Simulation summary

crystal; space group; case; method; remark; average volume per atom [Å³/atom]; experimental value
Ba₂Cu₂PBiO; Cm; -; SevenNet-0 (machine-learned potential); -; 25.5; -
CrMo₃C₂N₂; P6̄m2; -; PBEsol; -; 9.5; -
Na3PS4; Pmn21; -; PBEsol; -; 25.6; Na3PS4 (P-421c): volume 21.44 Å³/atom (300 K, diffraction)
InAl3As3P; Amm2; -; PBEsol; -; 23.5; -
LiS; P6₃/mmc; -; r²SCAN; -; 16.3; -
Pd₆NiBi; P4/mmm; +1% strain applied along the [001] axis; PBEsol; -; 15.2; -
Mo₃RuCN; Imm2; -; PBEsol; -; 11.8; -
Ga₂AlPAs₂; P3m1; at a pressure of 3 GPa; PBEsol; -; 21.1; -
TiCrP; P-62m; +1.6% biaxial strain in the (0001) plane; r²SCAN; -; 12.9; unstrained TiCrP (P-62m): volume 12.96 Å³/atom (diffraction)
ScSi₂; Cmcm; -; HSEsol; -; 16.2; ScSi2 (P6/mmm): volume 14.97 Å³/atom (diffraction)
ZnHfO₃; R3̄; -; PBEsol; -; 11.4; -
Ca₃BeGe₆; Pm; -; PBEsol; -; 22.1; -
FePtCuNi2; Cm; R3m order with 40% unlike pairs; EAM (force field); -; 11.9; -
Ti₄IrNi₃; R3̄m; -1.6% (0001) biaxial strain; PBEsol; -; 13.3; -
SiGeSb₂Se₆; R3̄; R3̄ atomic arrangement with 0% mixed pairs; HSE06+D3; -; 27.0; -
Ge₂ZnS₂Te; P3̄m1; -; MACE-MPA-0 (machine-learned potential); -; 21.3; -
AuGe4; Ccce; +2.4% biaxial strain in the (010) plane; PBEsol; -; 18.9; -
Ba₄Zn₆AlTlSn₈; I4̄2m; -; HSE06; -; 26.8; -
C₁₅H₁₅N₃O₂; P1̄; at a pressure of 4 GPa; rVV10; -; 7.7; C15H15N3O2 (P-1) at ambient pressure: volume 9.46 Å³/atom (120 K, diffraction)
HfZr3S3Se5; Cm; at 4 GPa; GFN1-xTB (tight binding); doubtful: it relaxed to a cell whose proportions differ from the given one's by over 8%; 21.8; -
MgTiO3; P4mm; -; r2SCAN+rVV10; -; 12.2; MgTiO3 (R-3): volume 10.25 Å³/atom (diffraction)
Mg2SiO4; P-3m1; -; MS2; -; 10.4; Mg2SiO4 (Pnma): volume 10.37 Å³/atom (295 K, diffraction)
CsCl-type BaO; Pm3̄m; -; HSE06; -; 18.1; -
PbSnSe₂; Amm2; -; r2SCAN+rVV10; -; 27.5; -